DFT results

Sr₄YbF₁₀ (I4/mmm, tetragonal) was studied in DFT-r2SCAN, where its volume equals 15.8 Å³ per atom.

Ca₃FeN₃ (Cmcm, orthorhombic) was studied in DFT-r2SCAN, where its volume equals 15.2 Å³ per atom.

Within r2SCAN+U, Fe₂Sc₂O₇ (Fd-3m, cubic) is found to have a volume of 10.3 Å³ per atom.

SrMgSn (P-62m, hexagonal) was studied in DFT-r2SCAN, where its volume equals 29.7 Å³ per atom. Measurements on SrMgSn (Pnma) find a volume of 29.35 Å³/atom (diffraction).

Within DFT-r2SCAN, Ni₆GeS₂ (I4mm, tetragonal) is found to have a volume of 12.3 Å³ per atom.

Ca₂Au₃Ga (Fmmm, orthorhombic) was studied in DFT-r2SCAN, where its volume equals 22.1 Å³ per atom.

Within DFT-r2SCAN, Mg₂NiCuGe₂ (Ibam, orthorhombic) is found to have a volume of 16.0 Å³ per atom.

Sr₁₀Cu₅W₄MoO₃₀ (I4/m, tetragonal) was studied in DFT-r2SCAN, where its volume equals 12.4 Å³ per atom.

Na₂Pu₂TiSe₆ (C2/m, monoclinic) was studied in r2SCAN+rVV10, where its volume equals 26.2 Å³ per atom.

Within DFT-r2SCAN, NbV2In (P4/mmm) is found to have a volume of 17.2 Å³ per atom.

Sr₃N₂ (R-3c, rhombohedral) was studied in DFT-r2SCAN, where its volume equals 22.5 Å³ per atom.

ScNb2C2 (C2/c) was studied in DFT-r2SCAN, where its volume equals 13.8 Å³ per atom.

CaCu5Al2 (Immm) was studied in DFT-r2SCAN, where its volume equals 15.6 Å³ per atom.

Hg(SeH)I (R3m, rhombohedral) was studied in r2SCAN+rVV10, where its volume equals 28.2 Å³ per atom.

Within DFT-r2SCAN, Li₂NbS₃ (P-1, triclinic) is found to have a volume of 16.9 Å³ per atom.

ScMnC₂ (P6₃/mmc, hexagonal) was studied in DFT-r2SCAN, where its volume equals 10.6 Å³ per atom.